compound & symmetry & case & functional & remark & result & experiment \\
\hline
cubic perovskite strontium hafnium oxide & - & - & HSEsol & - & calculated bandgap energy 5.14 eV & band gap = 6.1 eV (cubic perovskite) \\
rhombohedral Mo$_2$Zr$_2$C$_3$N & #166 & - & DFT (r2SCAN) & - & electronic density of states near the Fermi level (within about 0.2 eV) 0.341 states/eV per atom & - \\
MgCdZn2O4 & P3m1 & -2% uniaxial strain along [1-100] & CHGNet 0.3.0 (machine-learned potential) & - & cell volume per atom 13.4 Å3/atom & - \\
orthorhombic Li$_2$TiTeO$_6$ & #25 & - & DFT-PBEsol & - & calculated bandgap energy 0.00 eV & Li2TiTeO6 (Pnn2): band gap = 3.67 eV \\
orthorhombic CaSrZr$_2$O$_6$ & #38 & - & SevenNet-0+D3(BJ) (machine-learned potential) & - & lowest zone-center optical phonon frequency (negative if imaginary) -96.27 cm^-1 & - \\
CrI$_2$ (chromous iodide) & - & freestanding sheet & revPBE & - & E$_{vac}$ − E$_{VBM}$ 4.72 eV & - \\
hexagonal KLiSe$_2$ & #194 & - & SevenNet-0 (machine-learned potential) & - & cell volume per atom 28.0 Å3/atom & - \\
cubic BaCl2 & Fm-3m & - & PET-OMAD-S (machine-learned potential) & - & cell volume per atom 31.7 Å3/atom & volume = 32.95 Å³/atom (diffraction) \\
HfTi2NiSi4 & Pm & +1.5% biaxial strain in the (100) plane & DFT-PBEsol & - & electronic density of states near the Fermi level (within about 0.2 eV) 0.585 states/eV per atom; strain energy E$_s$ 4.482 meV per atom; average in-plane stress (σ$_{xx}$ + σ$_{yy}$)/2 (tensile > 0) 3.319 GPa & - \\
Ge2Si & C2/m & at 4 GPa & PET-OMat-S (machine-learned potential) & - & cell volume per atom 21.4 Å3/atom & - \\
SnCdSSe & - & sheet, -0.8% biaxial strain in its plane & hybrid DFT (HSE06) & - & calculated minimum direct energy gap 1.007 eV & - \\
orthorhombic AlB$_7$N$_8$ & #25 & at 1 GPa & GFN1-xTB (tight binding) & - & calculated bandgap energy 0.00 eV & - \\
cubic NbFeSb (niobium iron antimonide) & #216 & - & DFT-PBEsol & - & lowest zone-center optical phonon frequency (negative if imaginary) 211.4 cm^-1 & - \\
trigonal SnSi$_3$C$_2$Ge$_2$ & #156 & - & DFT-PBEsol & - & unit cell dimension a 3.600 Å; unit-cell edge length c 12.09 Å; density ρ 4.557 g/cm3; average nearest-neighbour interatomic distance 2.147 Å & - \\
tetragonal Nd$_2$MnO$_4$ & #139 & on the lattice of Nd2CuO4 & LDA+U & doubtful: the cells may be in different spin or electronic states, so their differences needn't come from the stated change & electronic density of states near the Fermi level (within about 0.2 eV) 1.617 states/eV per atom; spin polarization near E$_F$ 44.65 %; largest local spin magnetic moment μ$_{spin}$ 3.411 μ_B & - \\
trigonal CdHgZn$_2$Se$_4$ & #156 & P3m1 order with 10% unlike pairs & DFT-PBEsol & - & ΔE$_f$ -0.49 eV/atom & - \\